## boralsilite (Al16Si2B6O37)
hybrid DFT (HSE06) results
calculated smallest valence-to-conduction band separation at the same k-point: 6.32 eV
calculated band gap including spin-orbit coupling: 6.30 eV

## Sr3Co2O6 (C2/c)
hybrid DFT (HSE06) results
calculated smallest valence-to-conduction band separation at the same k-point: 2.76 eV

## C20H10F2N2O2 (No. 2)
hybrid DFT (HSE06) results
calculated smallest valence-to-conduction band separation at the same k-point: 3.82 eV
calculated band gap including spin-orbit coupling: 3.75 eV

## Na2TlCrCl8 (P2/m)
hybrid DFT (HSE06) results
calculated smallest valence-to-conduction band separation at the same k-point: 2.68 eV
calculated band gap including spin-orbit coupling: 2.44 eV

## Sr2BiTaO6 (P4mm)
hybrid DFT (HSE06) results
calculated smallest valence-to-conduction band separation at the same k-point: 3.32 eV
calculated band gap including spin-orbit coupling: 2.19 eV
calculated smallest same-k valence-to-conduction gap with SOC: 2.32 eV

## Au1 Bi1 Br6 (No. 2)
hybrid DFT (HSE06) results
calculated smallest valence-to-conduction band separation at the same k-point: 2.19 eV
calculated band gap including spin-orbit coupling: 2.02 eV
calculated smallest same-k valence-to-conduction gap with SOC: 2.12 eV

## Ba4 S1 Se3 (No. 65)
r²SCAN+rVV10 results
calculated smallest valence-to-conduction band separation at the same k-point: 2.33 eV

## H1 I1 Pa1 Se1 (No. 160)
hybrid DFT (HSE06) results
calculated smallest valence-to-conduction band separation at the same k-point: 2.26 eV

## Bi6 O16 P2 Zr1 (No. 5)
DFT (r2SCAN) results
calculated smallest valence-to-conduction band separation at the same k-point: 3.37 eV
calculated band gap including spin-orbit coupling: 3.03 eV

## Cr1 Lu1 O1 S2 (No. 12)
hybrid DFT (HSE06) results
calculated smallest valence-to-conduction band separation at the same k-point: 1.99 eV

## Bi1 Ge1 K1 O4 (No. 11)
hybrid DFT (HSE06) results
calculated smallest valence-to-conduction band separation at the same k-point: 4.25 eV
calculated band gap including spin-orbit coupling: 3.98 eV
calculated smallest same-k valence-to-conduction gap with SOC: 3.99 eV

## As1 O6 Rb1 Ru1 (No. 149)
hybrid DFT (HSE06) results
calculated smallest valence-to-conduction band separation at the same k-point: 1.76 eV
calculated band gap including spin-orbit coupling: 1.68 eV

## Ba1 Mg1 Nb1 O6 Y1 (No. 1)
hybrid DFT (HSE06) results
calculated smallest valence-to-conduction band separation at the same k-point: 5.15 eV
calculated band gap including spin-orbit coupling: 5.01 eV

## La2SbS5Br (Pnma)
hybrid DFT (HSE06) results
calculated smallest valence-to-conduction band separation at the same k-point: 2.12 eV
calculated band gap including spin-orbit coupling: 2.10 eV
calculated smallest same-k valence-to-conduction gap with SOC: 2.10 eV

## N-niobium pentoxide (No. 12)
hybrid DFT (HSE06) results
calculated smallest valence-to-conduction band separation at the same k-point: 3.49 eV
calculated band gap including spin-orbit coupling: 3.04 eV
experimental value: Nb2O5 (amorphous): band gap = 3.4 eV; Nb2O5 (orthorhombic T-phase, Pbam): band gap = 3.42 eV (powder, UV-vis spectroscopy)

## La2 Pu1 S6 Tl3 (No. 12)
r²SCAN+rVV10 results
calculated smallest valence-to-conduction band separation at the same k-point: 0.97 eV
calculated band gap including spin-orbit coupling: 0.82 eV

## Br6 K1 Na1 Ti1 (No. 149)
hybrid DFT (HSE06) results
calculated smallest valence-to-conduction band separation at the same k-point: 2.88 eV
calculated band gap including spin-orbit coupling: 2.76 eV

## Ba1 Ca1 O6 Sb1 Y1 (No. 216)
hybrid DFT (HSE06) results
calculated smallest valence-to-conduction band separation at the same k-point: 5.29 eV
calculated band gap including spin-orbit coupling: 5.29 eV
calculated smallest same-k valence-to-conduction gap with SOC: 5.29 eV

## Li1 Np1 Rb1 Te3 (No. 63)
hybrid DFT (HSE06) results
calculated smallest valence-to-conduction band separation at the same k-point: 1.47 eV

## Cl4 Tc1 Tl1 (No. 2)
hybrid DFT (HSE06) results
calculated smallest valence-to-conduction band separation at the same k-point: 2.39 eV

## F1 O4 Sb3 (No. 9)
DFT (r2SCAN) results
calculated smallest valence-to-conduction band separation at the same k-point: 3.16 eV
calculated band gap including spin-orbit coupling: 2.93 eV

## Br4 Cl2 Hf1 K2 (No. 12)
hybrid DFT (HSE06) results
calculated smallest valence-to-conduction band separation at the same k-point: 4.38 eV
calculated band gap including spin-orbit coupling: 4.32 eV
calculated smallest same-k valence-to-conduction gap with SOC: 4.32 eV

## Ag3 Fr1 P2 Rb2 (No. 166)
hybrid DFT (HSE06) results
calculated smallest valence-to-conduction band separation at the same k-point: 1.89 eV
calculated band gap including spin-orbit coupling: 1.84 eV
calculated smallest same-k valence-to-conduction gap with SOC: 1.84 eV

## Cl1 H1 Mn1 O1 (No. 62)
hybrid DFT (HSE06) results
calculated smallest valence-to-conduction band separation at the same k-point: 4.74 eV

## Cl4 Cs3 F3 Pb2 (No. 44)
hybrid DFT (HSE06) results
calculated smallest valence-to-conduction band separation at the same k-point: 4.16 eV
calculated band gap including spin-orbit coupling: 3.11 eV
calculated smallest same-k valence-to-conduction gap with SOC: 3.14 eV

## FrGdMo2O8 (P-3m1)
hybrid DFT (HSE06) results
calculated smallest valence-to-conduction band separation at the same k-point: 5.54 eV
calculated band gap including spin-orbit coupling: 5.46 eV

## Ge1 Se3 Te1 Zr1 (No. 36)
hybrid DFT (HSE06) results
calculated smallest valence-to-conduction band separation at the same k-point: 1.41 eV
calculated band gap including spin-orbit coupling: 1.25 eV
calculated smallest same-k valence-to-conduction gap with SOC: 1.34 eV

## Sr8PdRh3O16 (I-4)
hybrid DFT (HSE06) results
calculated smallest valence-to-conduction band separation at the same k-point: 1.39 eV

## Am2 Be1 O7 Si2 (No. 113)
hybrid DFT (HSE06) results
calculated smallest valence-to-conduction band separation at the same k-point: 1.57 eV

## Ag1 Sc1 Sr1 Te3 (No. 12)
hybrid DFT (HSE06) results
calculated smallest valence-to-conduction band separation at the same k-point: 1.00 eV
calculated band gap including spin-orbit coupling: 0.68 eV
calculated smallest same-k valence-to-conduction gap with SOC: 0.95 eV

## Co3 Mg1 Sb3 Ta2 (No. 9)
hybrid DFT (HSE06) results
calculated smallest valence-to-conduction band separation at the same k-point: 1.54 eV
calculated band gap including spin-orbit coupling: 1.46 eV
calculated smallest same-k valence-to-conduction gap with SOC: 1.53 eV

## C6 Cs2 K1 Mn1 N6 (No. 14)
hybrid DFT (HSE06) results
calculated smallest valence-to-conduction band separation at the same k-point: 2.66 eV